DFT results

## LaCaSe2 [P4/mmm]
r2SCAN results
volume: 27.5 Å³ per atom

## ordered ZrIn0.5Ga0.5 [Cmmm]
r2SCAN results
optical reflectivity at a wavelength of 589 nm: 47.89 %
n(589 nm): 3.136
k (589 nm): 2.639
n(193 nm): 1.589
k (193 nm): 2.606

## hexagonal zinc sulfide
HISS results
calculated band gap: 4.00 eV
observed: band gap = 3.91 eV (2H, 2 K, gap at Gamma)

## Zr3ScP2 [I4mm]
r2SCAN results
density: 5.682 g/cc
nearest-neighbor distance averaged over all atoms: 2.711 Å
cell length a: 3.871 Å
c-axis length: 14.84 Å
Zr–neighbour distance averaged over the 5 closest atoms: 2.764 Å

## InCuSeS [I212121], periodic 1/1 multilayer
r2SCAN0 results
calculated band gap: 1.86 eV
observed: InCuSeS (alloy, I-42d): band gap = 1.2 eV

## TbCsS2 [R-3m]
HLE17 results
remark: doubtful
average electron effective mass: 5.79 mₑ

## Ga2CuNi3Ti2 [P3m1]
PBEsol results
calculated band gap: 0.00 eV

## PdCo5 [P-6m2]
PBEsol results
density: 9.912 g/cc
nearest-neighbor distance averaged over all atoms: 2.434 Å
cell length a: 2.532 Å
c-axis length: 12.11 Å
Pd–neighbour distance averaged over the 12 closest atoms: 2.581 Å

## NaAgCdS2 [P3m1]
PBEsol results
C44: 9.48 GPa
maximum phonon frequency at Γ (simulation cell): 239.1 cm-1
Poisson's ratio (Voigt–Reuss–Hill average): 0.329
isotropic aggregate VP: 3.466 km s⁻¹
polycrystalline shear wave velocity: 1.751 km s⁻¹
ΘD (elastic): 211.2 K

## cadmium germanium nitride (CdGeN2) [I-42d]
TM results
average electron effective mass: 0.12 mₑ

## Pd4W [I4/m]
r2SCAN results
formation enthalpy: -0.08 eV atom⁻¹

## GaZnNi2Pd2Hf2 [P-4m2], periodic 2/2 multilayer
MACE-MPA-0 (machine-learned potential) results
formation enthalpy: -0.57 eV atom⁻¹

## TlCuSe2 [I-42d]
r2SCAN results
formation enthalpy: -0.30 eV atom⁻¹
observed: formation enthalpy = -98 kJ/mol, or -0.254 eV per atom (at 298 K, by electromotive force measurements)

## In2Sc6CN [P4/mmm], periodic 1/1 multilayer
PBEsol results
calculated band gap: 0.00 eV

## SrCaCo4Ga4 [F222], 1 + 1 superlattice
PBEsol results
volume: 17.2 Å³ per atom

## Co2ZrGe2 [I4/mmm]
AM05 results
average DOS within approximately ±0.4 eV of the Fermi level: 0.732 states/eV per atom

## ZnAuMg2Ba [I4mm]
WC results
calculated band gap: 0.00 eV

## ZnSe [P42/mnm]
HSE12 results
calculated band gap: 2.84 eV
observed: ZnSe (F-43m): band gap = 2.7 eV (bulk)

## silver indium selenide (AgInSe2) [R-3m]
HSE06 results
volume: 22.7 Å³ per atom
observed: AgInSe2 (I-42d): volume = 27.00 Å³/atom (diffraction)

## CuAgAl2O4 [R-3m], 1 + 1 superlattice
optB86b-vdW results
calculated band gap: 1.19 eV

## PbBaBr [R-3m]
PBEsol+D3 results
remark: doubtful: it includes the strain energy of another functional's geometry
formation enthalpy: -1.57 eV atom⁻¹

## ordered Ga0.5In0.5Se0.5S0.5 [P3m1]
HSE06+D3 results
density: 4.721 g/cc
nearest-neighbor distance averaged over all atoms: 2.491 Å
cell length a: 3.820 Å
c-axis length: 8.227 Å
In–neighbour distance averaged over the 4 closest atoms: 2.535 Å

## InAl2NAsP [Pc], 2 + 2 superlattice
r2SCAN results
As–neighbour distance averaged over the 4 closest atoms: 2.431 Å
P–neighbour distance averaged over the 4 closest atoms: 2.367 Å

## B2AsP [P-4m2], periodic 3/3 multilayer
r2SCAN results
volume: 12.6 Å³ per atom

## AuCeGe [P63mc]
r2SCAN+SOC results
remark: doubtful: the cells may be in different spin or electronic states, so their differences needn't come from the stated change
average DOS within approximately ±0.4 eV of the Fermi level: 1.204 states/eV per atom
maximum spin magnetic moment on a single atom: 0.922 μ_B
maximum magnitude of the site-projected orbital moment: 0.090 μ_B
observed: ordered moment = 1.05 μB (for Ce, 1.5 K, neutron powder diffraction)

## Al3CoRh2 [Cmmm]
r2SCAN results
average DOS within approximately ±0.4 eV of the Fermi level: 0.370 states/eV per atom

## MgCaSrBa [P4mm], periodic 1/1 multilayer
r2SCAN results
average DOS within approximately ±0.4 eV of the Fermi level: 1.083 states/eV per atom
maximum phonon frequency at Γ (simulation cell): 164.5 cm-1

## GaPdCoSr [P21/m], periodic 2/2 multilayer
r2SCAN results
formation enthalpy: -0.41 eV atom⁻¹

## Pt3Mo [Pm-3m]
r2SCAN results
net magnetic moment μ: 0.53 μB per atom

## ordered ZrTe0.5Se0.5 [P21/c], periodic 2/2 multilayer
r2SCAN results
density: 7.093 g/cc
nearest-neighbor distance averaged over all atoms: 2.778 Å
cell length a: 7.445 Å
cell length b: 6.761 Å
c-axis length: 7.237 Å
angle between the a and c axes of the conventional cell: 90.05 degrees

## Mo3MnSn2C2 [P3m1]
PBEsol results
average DOS within approximately ±0.4 eV of the Fermi level: 0.692 states/eV per atom
spin polarization ratio near the Fermi energy: -14.72 %
maximum spin magnetic moment on a single atom: 1.173 μ_B

## L12 TiPt3 [Pm-3m]
r2SCAN+SOC results
volume: 15.0 Å³ per atom
observed: volume = 14.80 Å³/atom (diffraction)